Calculated properties

Calculations on Cs2Rb3KAt6 [Cm, #8] with GGA-PBEsol yield a polycrystalline longitudinal sound velocity of 1.825 km s⁻¹, a polycrystalline transverse sound velocity of 0.970 km s⁻¹ and a θD from the mean sound velocity of 85.71 K.
Calculations on Na2AgCl3 [Immm, #71] with HSE yield a calculated minimum direct energy gap of 4.578 eV.
Calculations on In2GaN3 [I-4m2, #119] with GGA-PBEsol yield a mean atomic volume of 14 Å³/atom.
Calculations on Hf3ZrTi2N6 [P-6m2] with HSE yield a calculated band gap Eg of 0.0 eV.
Calculations on K2ZrH6 [P-62m, #189] with r²SCAN yield a mean atomic volume of 13 Å³/atom.
Calculations on Ta2WRu2 [I4mm] with GGA-PBEsol yield a mean density of states in a window of roughly ±0.2 eV centred on EF of 1.365 states/eV per atom, an orientationally averaged unscreened plasma frequency of 4.568 eV, a Drude ħω_p (ab-plane component) of 4.698 eV, an ωp ∥ c of 4.295 eV, a ρ0λ averaged over transport directions of 7.588 10⁻¹⁶ Ω m² and an in-plane ρλ product of 7.096 10⁻¹⁶ Ω m².
Calculations on YAuSn [P6_3mc, #186] with r²SCAN yield a mean atomic volume of 24 Å³/atom. In experiments on it, the volume is 22.87 Å³/atom (diffraction).
With MS-PBEl, we obtain for A15 Ti3Ir [Pm-3n] a mean density of states in a window of roughly ±0.2 eV centred on EF of 1.287 states/eV per atom.